* ZrTiS2Se2 [P2/m, No. 10]: rVV10 compression modulus 38 GPa
* Ca3PdAl3Ge2 [P-62m]: PBEsol compression modulus 71 GPa
* Pb8Se3S5 [P2/m, No. 10]: PET-MAD-S 1.6 (machine-learned potential) compression modulus 53 GPa
* Pd2PtAl [P4/mmm, No. 123]: r²SCAN compression modulus 204 GPa
* Co2PtAl3 [P2/m, No. 10]: r²SCAN compression modulus 200 GPa
* MnRuCoSi [F-43m]: PBEsol compression modulus 256 GPa
* MgZn2Hg2Se2Te3 [P1, No. 1]: PET-MAD-S 1.6+D3(BJ) (machine-learned potential) compression modulus 47 GPa
* Ru2Co2CuAl5 [P4/mmm, No. 123]: SevenNet-l3i5 (machine-learned potential) compression modulus 164 GPa
* HfZrTiSiO8 [I-4, No. 82]: PBEsol compression modulus 233 GPa
* MgYSc4 [P4/mmm, No. 123]: PBEsol compression modulus 50 GPa
* Sc8AgGa2 [C2/m, No. 12]: PET-OMAD-S (machine-learned potential) compression modulus 60 GPa
* CdHg2S2Se [Cmc21]: Stillinger-Weber (force field) compression modulus 61 GPa
* YIn2N3 [Immm, No. 71]: PET-MAD-S 1.6 (machine-learned potential) compression modulus 160 GPa
* Ag3Cu2Al3 [R3m, No. 160]: PBEsol compression modulus 112 GPa
* Pb2CdSnTe4 [P2/m, No. 10]: SevenNet-0 (machine-learned potential) compression modulus 38 GPa
* rhombohedral BaTiO3 [R3m]: N12 compression modulus 110 GPa [experiment: bulk modulus = 124 GPa (rhombohedral perovskite, 175 K, high-pressure neutron powder diffraction)]
* CsKMg2SbAs [Imm2, No. 44]: BEEF-vdW compression modulus 17 GPa
* Ga6Al2P5Sb3 [R3m, No. 160]: PET-OMAD-S (machine-learned potential) compression modulus 65 GPa
* La3InSn3 [C2/m]: PBEsol compression modulus 61 GPa
* CsAuS2 [P4/mbm, No. 127]: r²SCAN compression modulus 26 GPa
* TaNi2Al3 [P4/mmm, No. 123]: PET-OMat-S (machine-learned potential) compression modulus 159 GPa
* Sc5Rh4Sn [P4/mmm, No. 123]: PET-OMAD-S (machine-learned potential) compression modulus 113 GPa
* Mg4ZnNi3O8 [P-6m2, No. 187]: rigid-ion Morse (force field) compression modulus 146 GPa
* CaMg3Nb2N6 [P1, No. 1]: PBEsol compression modulus 143 GPa
* TiNb2Si6 [C222, No. 21]: PBEsol compression modulus 177 GPa
* Ba4Zn6TlGaSn8 [I-42m, No. 121]: PBEsol compression modulus 50 GPa
* Cd2ZnHgSe2Te2 [Cm, No. 8]: Stillinger-Weber (force field) compression modulus 49 GPa
* KNa2YBr5Cl [P1, No. 1]: PET-MAD-S 1.6 (machine-learned potential) compression modulus 17 GPa
* Cs2InBr5 [P4/mmm, No. 123]: r²SCAN compression modulus 11 GPa
* BaAg2BiAs [P4/nmm, No. 129]: PBEsol compression modulus 61 GPa
* Fe4Co3Ni9 [P-4m2]: PET-OMat-S (machine-learned potential) compression modulus 167 GPa
* Ti5In6 [Immm, No. 71]: PET-OMat-S (machine-learned potential) compression modulus 83 GPa